r2SCAN predicts that Mg2Ti3O8 (P63mc, hexagonal) has a ratio of bulk modulus to shear modulus of 2.19, a longitudinal elastic wave velocity (v_l) of 8.09 km/s, a speed of sound (transverse waves) of 4.31 km/s, an average acoustic velocity of 4.81 km/s, a Debye characteristic temperature of 646 K and a minimum lattice contribution to the thermal conductivity of 1.9 W/(m K).
r2SCAN predicts that Sc4Ru2PtSn (R-3m, rhombohedral) (remark: metallic, and in good metals electrons carry most of the heat) has a ratio of bulk modulus to shear modulus of 2.70, a longitudinal elastic wave velocity (v_l) of 4.98 km/s, a speed of sound (transverse waves) of 2.48 km/s, an average acoustic velocity of 2.78 km/s, a Debye characteristic temperature of 317 K and a minimum lattice contribution to the thermal conductivity of 0.81 W/(m K).
r2SCAN predicts that CrFe7 (I4/mmm, tetragonal) (remark: metallic, and in good metals electrons carry most of the heat) has a ratio of bulk modulus to shear modulus of 1.84, a longitudinal elastic wave velocity (v_l) of 5.80 km/s, a speed of sound (transverse waves) of 3.26 km/s, an average acoustic velocity of 3.63 km/s, a Debye characteristic temperature of 475 K and a minimum lattice contribution to the thermal conductivity of 1.3 W/(m K).
r2SCAN predicts that Sc3ZrAg2 (P4/mmm, tetragonal) (remark: metallic, and in good metals electrons carry most of the heat) has a ratio of bulk modulus to shear modulus of 2.14, a longitudinal elastic wave velocity (v_l) of 4.78 km/s, a speed of sound (transverse waves) of 2.57 km/s, an average acoustic velocity of 2.87 km/s, a Debye characteristic temperature of 308 K and a minimum lattice contribution to the thermal conductivity of 0.72 W/(m K).
r2SCAN predicts that NaSn4(PO4)3 (R3c, rhombohedral) has a ratio of bulk modulus to shear modulus of 1.28, a longitudinal elastic wave velocity (v_l) of 3.00 km/s, a speed of sound (transverse waves) of 1.86 km/s, an average acoustic velocity of 2.05 km/s, a Debye characteristic temperature of 240 K and a minimum lattice contribution to the thermal conductivity of 0.58 W/(m K).
r2SCAN gives ScMgAgSn (Pmmm, orthorhombic) (remark: metallic, and in good metals electrons carry most of the heat) a ratio of bulk modulus to shear modulus of 1.91, a longitudinal elastic wave velocity (v_l) of 4.52 km/s, a speed of sound (transverse waves) of 2.51 km/s, an average acoustic velocity of 2.79 km/s, a Debye characteristic temperature of 303 K and a minimum lattice contribution to the thermal conductivity of 0.71 W/(m K).
r2SCAN gives Y8NiGa2 (C2/m, monoclinic) (remark: metallic, and in good metals electrons carry most of the heat) a ratio of bulk modulus to shear modulus of 2.27, a longitudinal elastic wave velocity (v_l) of 4.01 km/s, a speed of sound (transverse waves) of 2.12 km/s, an average acoustic velocity of 2.36 km/s, a Debye characteristic temperature of 236 K and a minimum lattice contribution to the thermal conductivity of 0.52 W/(m K).
r2SCAN gives TaNbMo6 (P4/mmm, tetragonal) (remark: metallic, and in good metals electrons carry most of the heat) a ratio of bulk modulus to shear modulus of 2.32, a longitudinal elastic wave velocity (v_l) of 6.05 km/s, a speed of sound (transverse waves) of 3.17 km/s, an average acoustic velocity of 3.54 km/s, a Debye characteristic temperature of 418 K and a minimum lattice contribution to the thermal conductivity of 1.1 W/(m K).
r2SCAN predicts that Ti4CoAu (P4/mmm, tetragonal) (remark: metallic, and in good metals electrons carry most of the heat) has a ratio of bulk modulus to shear modulus of 2.10, a longitudinal elastic wave velocity (v_l) of 5.46 km/s, a speed of sound (transverse waves) of 2.95 km/s, an average acoustic velocity of 3.29 km/s, a Debye characteristic temperature of 392 K and a minimum lattice contribution to the thermal conductivity of 1.0 W/(m K).
r²SCAN+rVV10 predicts that In4GeSe4 (Pa-3) has a ratio of bulk modulus to shear modulus of 1.99, a longitudinal elastic wave velocity (v_l) of 3.13 km/s, a speed of sound (transverse waves) of 1.72 km/s, an average acoustic velocity of 1.91 km/s, a Debye characteristic temperature of 189 K and a minimum lattice contribution to the thermal conductivity of 0.40 W/(m K).
r²SCAN+rVV10 gives C7H7N2O8Pr (P-1, triclinic) a ratio of bulk modulus to shear modulus of 2.30, a longitudinal elastic wave velocity (v_l) of 4.31 km/s, a speed of sound (transverse waves) of 2.26 km/s, an average acoustic velocity of 2.53 km/s, a Debye characteristic temperature of 349 K and a minimum lattice contribution to the thermal conductivity of 1.1 W/(m K).
r2SCAN gives VFe6Ge (P4/mmm, tetragonal) (remark: metallic, and in good metals electrons carry most of the heat) a ratio of bulk modulus to shear modulus of 2.32, a longitudinal elastic wave velocity (v_l) of 5.21 km/s, a speed of sound (transverse waves) of 2.72 km/s, an average acoustic velocity of 3.05 km/s, a Debye characteristic temperature of 396 K and a minimum lattice contribution to the thermal conductivity of 1.1 W/(m K).
r2SCAN gives Sr4Pd5Zn3 (P-6m2, hexagonal) (remark: metallic, and in good metals electrons carry most of the heat) a ratio of bulk modulus to shear modulus of 2.55, a longitudinal elastic wave velocity (v_l) of 3.71 km/s, a speed of sound (transverse waves) of 1.88 km/s, an average acoustic velocity of 2.11 km/s, a Debye characteristic temperature of 218 K and a minimum lattice contribution to the thermal conductivity of 0.50 W/(m K).
r2SCAN gives HfZrNbAu (P4mm, tetragonal) (remark: metallic, and in good metals electrons carry most of the heat) a ratio of bulk modulus to shear modulus of 3.79, a longitudinal elastic wave velocity (v_l) of 3.98 km/s, a speed of sound (transverse waves) of 1.76 km/s, an average acoustic velocity of 1.99 km/s, a Debye characteristic temperature of 219 K and a minimum lattice contribution to the thermal conductivity of 0.57 W/(m K).
r2SCAN predicts that Sr2Ir3Al9 (Cmcm, orthorhombic) (remark: metallic, and in good metals electrons carry most of the heat) has a ratio of bulk modulus to shear modulus of 1.52, a longitudinal elastic wave velocity (v_l) of 5.59 km/s, a speed of sound (transverse waves) of 3.31 km/s, an average acoustic velocity of 3.66 km/s, a Debye characteristic temperature of 419 K and a minimum lattice contribution to the thermal conductivity of 1.0 W/(m K).
r2SCAN predicts that Ca2PdCu2 (Immm) (remark: metallic, and in good metals electrons carry most of the heat) has a ratio of bulk modulus to shear modulus of 2.65, a longitudinal elastic wave velocity (v_l) of 4.31 km/s, a speed of sound (transverse waves) of 2.16 km/s, an average acoustic velocity of 2.42 km/s, a Debye characteristic temperature of 265 K and a minimum lattice contribution to the thermal conductivity of 0.65 W/(m K).
r2SCAN gives La4Ir2Zn (Cm) (remark: metallic, and in good metals electrons carry most of the heat) a ratio of bulk modulus to shear modulus of 3.85, a longitudinal elastic wave velocity (v_l) of 2.80 km/s, a speed of sound (transverse waves) of 1.23 km/s, an average acoustic velocity of 1.39 km/s, a Debye characteristic temperature of 135 K and a minimum lattice contribution to the thermal conductivity of 0.31 W/(m K).
r2SCAN gives Ca2MgRh3As4 (P-4m2, tetragonal) (remark: metallic, and in good metals electrons carry most of the heat) a ratio of bulk modulus to shear modulus of 3.92, a longitudinal elastic wave velocity (v_l) of 4.69 km/s, a speed of sound (transverse waves) of 2.05 km/s, an average acoustic velocity of 2.31 km/s, a Debye characteristic temperature of 259 K and a minimum lattice contribution to the thermal conductivity of 0.69 W/(m K).
r2SCAN predicts that HfIr3 (Pm-3m) (remark: metallic, and in good metals electrons carry most of the heat) has a ratio of bulk modulus to shear modulus of 1.79, a longitudinal elastic wave velocity (v_l) of 5.06 km/s, a speed of sound (transverse waves) of 2.87 km/s, an average acoustic velocity of 3.19 km/s, a Debye characteristic temperature of 382 K and a minimum lattice contribution to the thermal conductivity of 0.97 W/(m K).
r2SCAN predicts that Na17Ba14CaN6 (P-1) (remark: metallic, and in good metals electrons carry most of the heat) has a ratio of bulk modulus to shear modulus of 2.24, a longitudinal elastic wave velocity (v_l) of 2.32 km/s, a speed of sound (transverse waves) of 1.23 km/s, an average acoustic velocity of 1.37 km/s, a Debye characteristic temperature of 118 K and a minimum lattice contribution to the thermal conductivity of 0.22 W/(m K).
r2SCAN gives PrPd2Si2 (I4/mmm) (remark: metallic, and in good metals electrons carry most of the heat) a ratio of bulk modulus to shear modulus of 2.14, a longitudinal elastic wave velocity (v_l) of 5.34 km/s, a speed of sound (transverse waves) of 2.86 km/s, an average acoustic velocity of 3.20 km/s, a Debye characteristic temperature of 364 K and a minimum lattice contribution to the thermal conductivity of 0.90 W/(m K).
r2SCAN gives Ni4PdAu (F-43m) (remark: metallic, and in good metals electrons carry most of the heat) a ratio of bulk modulus to shear modulus of 2.60, a longitudinal elastic wave velocity (v_l) of 4.95 km/s, a speed of sound (transverse waves) of 2.50 km/s, an average acoustic velocity of 2.80 km/s, a Debye characteristic temperature of 360 K and a minimum lattice contribution to the thermal conductivity of 1.0 W/(m K).
r²SCAN+U gives Co3FeO8 (Cc, monoclinic) a ratio of bulk modulus to shear modulus of 1.92, a longitudinal elastic wave velocity (v_l) of 6.66 km/s, a speed of sound (transverse waves) of 3.69 km/s, an average acoustic velocity of 4.11 km/s, a Debye characteristic temperature of 572 K and a minimum lattice contribution to the thermal conductivity of 1.7 W/(m K).
r2SCAN gives ScTiAu6 (Pmm2, orthorhombic) (remark: metallic, and in good metals electrons carry most of the heat) a ratio of bulk modulus to shear modulus of 3.20, a longitudinal elastic wave velocity (v_l) of 3.72 km/s, a speed of sound (transverse waves) of 1.75 km/s, an average acoustic velocity of 1.97 km/s, a Debye characteristic temperature of 226 K and a minimum lattice contribution to the thermal conductivity of 0.60 W/(m K).
r2SCAN predicts that MgZr6N (P-1) (remark: metallic, and in good metals electrons carry most of the heat) has a ratio of bulk modulus to shear modulus of 2.15, a longitudinal elastic wave velocity (v_l) of 4.84 km/s, a speed of sound (transverse waves) of 2.60 km/s, an average acoustic velocity of 2.90 km/s, a Debye characteristic temperature of 313 K and a minimum lattice contribution to the thermal conductivity of 0.74 W/(m K).
r2SCAN predicts that Pd6Ge2P (P-62m, hexagonal) (remark: metallic, and in good metals electrons carry most of the heat) has a ratio of bulk modulus to shear modulus of 3.71, a longitudinal elastic wave velocity (v_l) of 4.81 km/s, a speed of sound (transverse waves) of 2.14 km/s, an average acoustic velocity of 2.42 km/s, a Debye characteristic temperature of 294 K and a minimum lattice contribution to the thermal conductivity of 0.84 W/(m K).
r²SCAN+rVV10 predicts that BaAgBiSe3 (P21/m, monoclinic) has a ratio of bulk modulus to shear modulus of 1.94, a longitudinal elastic wave velocity (v_l) of 3.26 km/s, a speed of sound (transverse waves) of 1.80 km/s, an average acoustic velocity of 2.01 km/s, a Debye characteristic temperature of 195 K and a minimum lattice contribution to the thermal conductivity of 0.41 W/(m K).
r2SCAN predicts that Ge2TaNbS4 (P-6m2, hexagonal) (remark: metallic, and in good metals electrons carry most of the heat) has a ratio of bulk modulus to shear modulus of 1.96, a longitudinal elastic wave velocity (v_l) of 4.72 km/s, a speed of sound (transverse waves) of 2.60 km/s, an average acoustic velocity of 2.90 km/s, a Debye characteristic temperature of 320 K and a minimum lattice contribution to the thermal conductivity of 0.76 W/(m K).
r²SCAN+rVV10 gives CaSc2Se4 (P2/m, monoclinic) a ratio of bulk modulus to shear modulus of 1.48, a longitudinal elastic wave velocity (v_l) of 4.85 km/s, a speed of sound (transverse waves) of 2.89 km/s, an average acoustic velocity of 3.20 km/s, a Debye characteristic temperature of 325 K and a minimum lattice contribution to the thermal conductivity of 0.69 W/(m K).
r2SCAN gives Tb2Fe3Si5 (P4/mnc, tetragonal) (remark: metallic, and in good metals electrons carry most of the heat) a ratio of bulk modulus to shear modulus of 1.31, a longitudinal elastic wave velocity (v_l) of 6.32 km/s, a speed of sound (transverse waves) of 3.89 km/s, an average acoustic velocity of 4.29 km/s, a Debye characteristic temperature of 522 K and a minimum lattice contribution to the thermal conductivity of 1.3 W/(m K).
r2SCAN predicts that LaSnGe (Cmcm, orthorhombic) (remark: metallic, and in good metals electrons carry most of the heat) has a ratio of bulk modulus to shear modulus of 1.74, a longitudinal elastic wave velocity (v_l) of 4.12 km/s, a speed of sound (transverse waves) of 2.35 km/s, an average acoustic velocity of 2.61 km/s, a Debye characteristic temperature of 257 K and a minimum lattice contribution to the thermal conductivity of 0.54 W/(m K).
r²SCAN+rVV10 gives alpha-As2Te3 (C2/m) a ratio of bulk modulus to shear modulus of 1.43, a longitudinal elastic wave velocity (v_l) of 2.90 km/s, a speed of sound (transverse waves) of 1.74 km/s, an average acoustic velocity of 1.93 km/s, a Debye characteristic temperature of 186 K and a minimum lattice contribution to the thermal conductivity of 0.37 W/(m K). Measurements on it find a transverse speed of sound of 1 km/s (single crystal) and a Debye temperature of 179 K (polycrystal, calorimetric, low-temperature specific heat). Measurements on As2Te3 (amorphous) find a longitudinal speed of sound of 1.6 km/s (295 K, stress wave across film thickness, picosecond pump-probe).